Simulation summary

Ba2SiS4 in P21/m / r²SCAN+rVV10 / mean atomic volume: 26.6 Å³ per atom
Sn2GeS3 in Pnma / r²SCAN+rVV10 / mean atomic volume: 23.4 Å³ per atom
BaSb₂O₆(0001) slab in P3̄1m, No. 162 / r2SCAN meta-GGA / ionization potential (IP): 4.64 eV
CdZnPBr(011) slab in Pna2₁, No. 33 / r²SCAN+rVV10 / surface energy per unit area: 0.43 J/m²
NaNi₂InTe₂ in P6₃/mmc, No. 194 / r2SCAN meta-GGA / compression modulus: 53 GPa
Ni₃PtN in Pm3̄m, No. 221 / DFT (PBEsol) / ΔH_f: -0.04 eV per atom
Hf₂V₂Si₃(113̄) slab in P2₁/c, No. 14 / r2SCAN meta-GGA / WF: 4.15 eV
CsTi₂₄B₂₄O₈N₈ in P6̄m2, No. 187 / r²SCAN+rVV10 / theoretical energy gap: 0.00 eV
La₉B₃C₆I₅ in Pmmn, No. 59 / r2SCAN meta-GGA / magnetic moment: 0.00 μB/atom
PtSn₃O₈ in Pmn2₁, No. 31 / r²SCAN+rVV10 / ΔH_f: -1.62 eV per atom
Sc₂ON in P6₃/mmc, No. 194 / r2SCAN meta-GGA / mean atomic volume: 11.3 Å³ per atom
ZnBe₂O₃ in Fdd2, No. 43 / HSE06 hybrid DFT / mean atomic volume: 8.3 Å³ per atom
Hf5O9S in P21/c / r2SCAN meta-GGA / compression modulus: 201 GPa
Zn2Ga2O5 in P63/mmc / r2SCAN meta-GGA / density ρ: 5.94 g cm⁻³ / decomposition energy (negative if stable): 88 meV atom⁻¹ / atomization energy per atom: 4.38 eV per atom
Hf7C5Bi4 in P-3m1 / r2SCAN meta-GGA / ΔH_f: -0.82 eV per atom
TiTa₃S₆(100) slab in Pmma, No. 51 / r²SCAN+rVV10 / surface energy per unit area: 1.10 J/m²
Li₅BeVSiO₈ in P4̄2m, No. 111 / r2SCAN meta-GGA / magnetic moment: 0.00 μB/atom
GdSiPN₄ in I4̄, No. 82 / an estimate of Ce³⁺'s light (r²SCAN+U ΔSCF and a learned potential's force constants) / estimated Stokes shift for trivalent cerium: 0.17 eV / estimated FWHM of each of the two Ce³⁺ emission bands at 300 K: 172 meV
Th₃Si₄ in Immm, No. 71 / r2SCAN meta-GGA / ΔH_f: -0.68 eV per atom
Tl₂NbSe₂ in R3m, No. 160 / r²SCAN+rVV10 / ΔH_f: -0.65 eV per atom
Al₂VO₄ in P4₁22, No. 91, start: r²SCAN / DFT (r²SCAN) / r²SCAN bandgap before the G₀W₀ correction: 1.89 eV
Mg₇Ga₈SnSe₁₂S₈ in P3m1, No. 156 / HSE06+D3 / magnetic moment: 0.00 μB/atom
ScSi₂ in Cmcm, No. 63 / r2SCAN meta-GGA / mean atomic volume: 16.8 Å³ per atom [experiment: ScSi2 (P6/mmm): volume 15.02 Å³/atom (diffraction)]
PrSiC₆(0001) slab in P6/mmm, No. 191 / r²SCAN+rVV10 / WF: 3.27 eV